{"formula": "Mg5CdLa8Ge2", "sg": "I4/mmm", "xc": "r²SCAN", "density ρ [g cm⁻³]": 5.174, "average distance from each atom to its closest neighbor [angstrom]": 3.303, "lattice parameter a [angstrom]": 5.639, "c-axis length [angstrom]": 30.08, "average distance from Mg to its 8 nearest neighbors [angstrom]": 3.460, "average distance from Cd to its 8 nearest neighbors [angstrom]": 3.434}
{"formula": "monoclinic InGa4AlSb6(010) slab", "sg": "Cm, #8", "case": "thickness t = 19.6 Å", "xc": "HSE", "ionization energy [eV]": 4.88}
{"formula": "orthorhombic HfGe(100) slab", "sg": "Cmcm, #63", "case": "thickness t = 9.3 Å", "xc": "r²SCAN+D3(BJ)+SOC", "theoretical energy band gap [eV]": 0.00, "experimental value": "bulk HfGe (Pnma): band gap 0 eV (metallic, no gap)"}
{"formula": "rhombohedral Na2LiIrCl6", "sg": "R3, #146", "case": "H(i)[0], periodic cell with 40 atoms", "xc": "r²SCAN", "remark": "doubtful: the result may have an error that comes from the set-up or the analysis", "largest local magnetic moment (spin contribution) [Bohr magnetons]": 0.316}
{"formula": "rhombohedral ordered PbS0.6Te0.4(010) slab", "sg": "R-3m, #166", "case": "thickness t = 6.5 Å", "xc": "GGA-PBEsol", "WF [eV]": 4.32}
{"formula": "tetragonal BaCaPt(100) slab", "sg": "P4/nmm, #129", "case": "thickness t = 7.1 Å", "xc": "HSE", "theoretical energy band gap [eV]": 0.00}
{"formula": "hexagonal Sc3RhAl3Sn2", "sg": "P-62m, #189", "xc": "GGA-PBEsol", "remark": "without LO-TO splitting", "highest Γ-point phonon frequency [1/cm]": 367}
{"formula": "monoclinic BiGaO3", "sg": "P21/c, #14", "xc": "SevenNet-0 (machine-learned potential)", "bulk modulus B0 [GPa]": 48}
{"formula": "orthorhombic IrIn3(010) slab", "sg": "Pnma, #62", "case": "thickness t = 4.2 Å", "xc": "PET-MAD-S 1.6 (machine-learned potential)", "surface energy per unit area [J m⁻²]": 0.98}
{"formula": "tetragonal Ca2AgZn4Ge3", "sg": "P-4m2, #115", "case": "V(Ge)[0] (4-fold site), periodic cell with 30 atoms", "xc": "r²SCAN", "remark": "doubtful: the cell's symmetry or starting geometry may have kept it from a lower structure", "DOS within ~0.4 eV of EF [states/eV per atom]": 0.332}
{"formula": "tetragonal Ga2SiS", "sg": "I-42d, #122", "case": "Zn(Ga), 1/20 substitution", "xc": "HSE", "theoretical widest gap in the density of states around EF [eV]": 1.218, "theoretical E_gap (HOMO-LUMO) [eV]": 0.392, "total spin moment ms of the cell [Bohr magnetons]": 1, "largest local magnetic moment (spin contribution) [Bohr magnetons]": 0.142}
{"formula": "orthorhombic Mg3Gd2Ni2(110) slab", "sg": "Cmmm, #65", "case": "thickness t = 11.4 Å", "xc": "HISS", "theoretical energy band gap [eV]": 0.00}
{"formula": "monoclinic MgZn6S3Te4", "sg": "Cm, #8", "case": "P(Te) (site 3 of 4), 1/12 substitution", "xc": "r²SCAN", "remark": "doubtful", "ΔE_sub [eV]": 1.13}
{"formula": "InGaSSe2", "sg": "R3m", "case": "sheet, 2 layers", "xc": "HSEsol", "remark": "doubtful: the run may have ended in a false, metastable or unconverged electronic or spin state", "theoretical Eg (direct) [eV]": 0.243}
{"formula": "WCo", "sg": "R-3m", "case": "(11-20) surface, 8.0 Å film", "xc": "r²SCAN", "WF [eV]": 4.14}
{"formula": "pyrite-type PbO2", "sg": "Pa-3, #205", "case": "Zn(Pb), with 25% zinc", "xc": "HSE", "theoretical widest gap in the density of states around EF [eV]": 0.625, "theoretical E_gap (HOMO-LUMO) [eV]": 0.000, "total spin moment ms of the cell [Bohr magnetons]": 2.074, "largest local magnetic moment (spin contribution) [Bohr magnetons]": 0.366, "experimental value": "undoped PbO2 (β, P42/mnm): optical gap 1.7 eV"}
{"formula": "monoclinic ordered AgTe0.5S0.5", "sg": "Pc, #7", "case": "V(Ag)[0] (next to 3 Ag, 2 S and 1 Te), 32-atom supercell, elemental reference states", "xc": "optB88-vdW", "remark": "doubtful: it includes the strain energy of another functional's geometry", "formation energy [eV]": 0.12}
{"formula": "triclinic GeZrSSe3", "sg": "P1, #1", "xc": "rev-vdW-DF2", "DOS within ~0.4 eV of EF [states/eV per atom]": 0.258}
{"formula": "tetragonal CsRbPdH4", "sg": "I-4m2, #119", "xc": "SCAN", "hole effective mass mh* harmonically averaged over directions [m0]": 6.783}
{"formula": "tetragonal SrCaSb", "sg": "I4/mmm, #139", "xc": "r²SCAN+D3(BJ)+SOC", "remark": "doubtful", "electron effective mass m* [m0]": 0.68}
{"formula": "CrRh2", "case": "(10-10) slab, ~12 Å thick, outermost Rh replaced by Ru", "xc": "r²SCAN", "remark": "doubtful", "theoretical energy band gap [eV]": 0.00}
{"formula": "hexagonal Mo3InS3", "sg": "P63/m, #176", "xc": "HSE", "remark": "doubtful: the k-mesh, or the interpolation on it, may be too coarse", "theoretical E_gap (HOMO-LUMO) [eV]": 0.149}
{"formula": "NiFe", "case": "(110) slab, thickness ≈ 10 Å, indexed as {110} in the underlying cubic cell, Mo substituted for the outermost Fe", "xc": "vdW-DF-cx", "net magnetic moment μ [μ_B/atom]": 0.92}
{"formula": "orthorhombic PbCdSTe", "sg": "Pmm2, #25", "case": "V(Cd)[0], periodic cell with 32 atoms", "xc": "HISS+SOC", "remark": "doubtful: a reported test of magnetic order or of stability may not show what is said of it", "theoretical widest gap in the density of states around EF [eV]": 0.956, "theoretical E_gap (HOMO-LUMO) [eV]": 0.956}